Simulation summary

Ga2In6Te7S [Amm2, No. 38], at a pressure of 3 GPa / PBE / calculated Eg: 0.0 eV
TaZrCSi [R3m, No. 160] / SevenNet-0 (machine-learned potential) / B0: 167 GPa
Pb2CoMnY2 [P-4m2, No. 115] / LDA / electronic density of states at the Fermi level N(EF): 1.377 states/eV per atom / spin polarization ratio near the Fermi energy: 12.85 % / largest local spin magnetic moment μ_spin: 2.917 Bohr magnetons
Mg3CdO4 [Pm, No. 6] / PBEsol / reciprocal of the direction-averaged inverse hole effective mass: 1.193 m_0
Zn2Mg5O7 [Immm, No. 71] / SevenNet-l3i5 (machine-learned potential) / atomic volume: 10 Å³/atom
MgCd3 [R-3m, No. 166] / PBE / mean density of states in a window of roughly ±0.2 eV centred on EF: 0.349 states/eV per atom / mean carrier speed at the Fermi energy: 10.70 10⁵ m/s
ReMo3S6Se2 [P3m1, No. 156], [1-100]–[11-20] shear strain: +4.5% / LDA / mean density of states in a window of roughly ±0.4 eV centred on EF: 0.244 states/eV per atom
wurtzite MgSe [P63mc, No. 186], [0001]–[11-20] shear strain: +1.8% / GLLB-SC / electron effective mass: 0.24 m_0
SnGeO4 [Cmmm], -0.8% uniaxial strain along [100] / HSE06@PBE / calculated Eg: 2.4 eV
Ge3N4 [P31c] / PBEsol (remark: without LO-TO splitting) / highest phonon wavenumber at q = 0 (without LO–TO splitting): 876 1/cm; vs experiment: Ge3N4 (Fd-3m): highest zone-centre phonon = 856 cm⁻¹ (powder, Raman spectroscopy)
In3AsSb2 [Imm2, No. 44] / PBEsol (remark: without LO-TO splitting) / highest phonon wavenumber at q = 0 (without LO–TO splitting): 211 1/cm
Sn5ZnO6 [P4mm, No. 99] / rev-vdW-DF2 / crystal density: 5.882 g/cm3 / average nearest-neighbour interatomic distance: 2.186 Å / unit cell dimension a: 3.863 Å / c-axis length: 14.28 Å / ⟨dNN⟩ (Zn site, 4-fold coordination): 2.003 Å
Ga3TeSeS, atomically thin sheet / GLLB-SC / electron effective mass: 0.23 m_0
VFe3Cd3O8 [C2/m, No. 12] / PBE+U / calculated band gap on the k-point mesh, which may exceed the true gap (0 if below 0.1 eV): 0.63 eV
NiPdPt2Ge4 [Pm, No. 6] / PET-OMat-S (machine-learned potential) (remark: without LO-TO splitting) / highest phonon wavenumber at q = 0 (without LO–TO splitting): 250 1/cm
VNb3C2N2 [Cm, No. 8], ε = +2% along [001], all other strain components zero / PBEsol / average nearest-neighbour interatomic distance: 2.163 Å / shortest bond length from C to its first coordination sphere: 2.166 Å / longest C–X distance (X = first-shell neighbor): 2.365 Å